DFT results

formula	symmetry	system	functional	remark	result	measured
CuAu-ordered Ga₀.₅Al₀.₅N	-	-	GW (G₀W₀@PBE)	-	calculated band gap 4.32 eV	-
Y₂InGaO₆	P6̄m2, No. 187	-	MACE-MPA-0 (machine-learned potential)	-	Voigt–Reuss–Hill shear modulus 63.02 GPa; Young's modulus E in the Hill approximation 166.6 GPa; second-order elastic constant C11 221.7 GPa; second-order elastic constant C12 112.3 GPa; second-order elastic constant C13 127.2 GPa; second-order elastic constant C33 223.7 GPa	-
RuNbS₄	P6̄m2, No. 187	-	rVV10	-	near-Fermi-level density of states (DOS, window half-width ≈ 0.2 eV) 0.798 states/eV per atom; Voigt–Reuss–Hill shear modulus 22.16 GPa; Young's modulus E in the Hill approximation 58.72 GPa; second-order elastic constant C11 153.5 GPa; second-order elastic constant C12 72.11 GPa; second-order elastic constant C13 12.09 GPa	-
2H-elemental silver	-	-2.4% (0001) biaxial strain	GFN1-xTB (tight binding)	without LO-TO splitting	top zone-centre optical mode 152 cm-1	-
TaNbN	P4/nmm, No. 129	+1.6% axial strain in the [110] direction	SevenNet-0 (machine-learned potential)	-	energy difference ΔE with respect to the unstrained lattice 1.907 meV atom⁻¹; σ (uniaxial, tension positive) 2.900 GPa	-
ordered Mg₀.₅Cd₀.₅Se	R3m, No. 160	-0.5% (101̄0) biaxial strain	r²SCAN	-	lowest optical-branch frequency at the BZ center (negative for an imaginary mode) 44.17 cm-1; ε∞ (isotropic average) 5.213; zero-frequency electronic refractive index (directional average) 2.283	-
ilmenite-type manganese metastannate	-	at 3 gigapascals	SevenNet-0 (machine-learned potential)	-	atomic volume 12.3 Å³/atom	MnSnO3 (R-3) at ambient pressure: volume = 12.02 Å³/atom (diffraction)
Y2ScNb	Pmm2	-	GGA-PBEsol	-	near-Fermi-level density of states (DOS, window half-width ≈ 0.2 eV) 1.226 states/eV per atom; mean Fermi velocity ⟨vF⟩ 2.363 10⁵ m/s	-
cubic potassium hexabromorhenate(IV)	-	-	GGA-PBEsol	not the ground state	total magnetic moment per atom 0.33 Bohr magnetons per atom	-
Sn4C9Si3	P3m1	+0.8% biaxial strain in the (0001) plane	rVV10	-	atomic volume 13.5 Å³/atom	-
ordered Si₀.₅Ge₀.₅C	P6̄m2, No. 187	-2.25% equibiaxial strain in (101̄0), other strain components zero	rev-vdW-DF2	-	calculated direct gap Eg,dir 1.625 eV	-
K₃Na₃CoO₄	P6₃mc, No. 186	-	PBE+U	-	atomic volume 16.8 Å³/atom	-